Calculated properties

PBEsol run on TiCo2NiSi2 in Pmc21, +1.5% uniaxial strain along [100] finished: density of states within about 0.4 eV of the Fermi energy = 0.696 states/eV per atom, strain energy E_s = 1.211 meV per atom, applied uniaxial stress (σ > 0 for tension) = 2.301 GPa
PBE+D3(BJ) run on GeSiO4 in P63 (remark: doubtful: it includes the strain energy of another functional's geometry) finished: heat of formation = -2.16 eV per atom
PBE run on RuIr in Pm-3m (remark: doubtful) finished: magnetic moment = 0.89 μ_B/atom
PBE run on alpha-quartz BeF₂ in P3₁21 finished: unit-cell parameter a = 4.831 Å, c-axis lattice parameter = 5.287 Å, crystal density = 2.192 g cm⁻³, mean nearest-neighbour distance = 1.563 Å, shortest Be nearest-neighbor distance = 1.563 Å [experimental value: a = 4.75, c = 5.188 Å (quartz type); BeF2 (amorphous): density = 1.986 g/cm³ (298 K)]
PET-MAD-S 1.6+D3(BJ) (machine-learned potential) run on ordered In₀.₅Al₀.₅Sb in R3m finished: V/N = 31.6 A^3/atom
r2SCAN run on YSc₄AlN₆ in Cm finished: V/N = 11.6 A^3/atom
HSE06@PBE run on alpha-LiFeO2-type LiInO₂, uniaxial [001] strain of +2% finished: theoretical band-gap energy = 3.25 eV [experimental value: LiInO2 (I41/amd): optical gap = 4.0 eV (from a Tauc plot, at an unstated temperature, by diffuse reflectance, on a powder)]
WC run on CsRbSnBr₃I₃ in C2 (remark: doubtful: it includes the strain energy of another functional's geometry) finished: heat of formation = -1.23 eV per atom
LAK run on VCo₂NiSi₂ in P2₁/m, uniaxial [001] strain of -1% finished: density of states within about 0.4 eV of the Fermi energy = 0.752 states/eV per atom
PET-OMat-S (machine-learned potential) run on In4Al2As3Sb3 in Cm finished: Hill shear modulus = 22.40 GPa, VRH Young's modulus = 57.70 GPa, Poisson's ratio (Voigt–Reuss–Hill average) = 0.288, theoretical Vickers hardness (H_v, empirical model) = 3.383 GPa, polycrystalline P-wave velocity = 3.887 km s⁻¹, S-wave velocity of the polycrystalline material = 2.122 km s⁻¹
PET-OMat-S (machine-learned potential) run on NbCrAlC in P6₃mc finished: heat of formation = -0.31 eV per atom
PBEsol run on L12 Ni₃Pt finished: density of states within about 0.2 eV of the Fermi energy = 1.649 states/eV per atom, degree of spin polarisation around E_F = -70.83 %, max. atomic spin moment m_s = 0.754 μ_B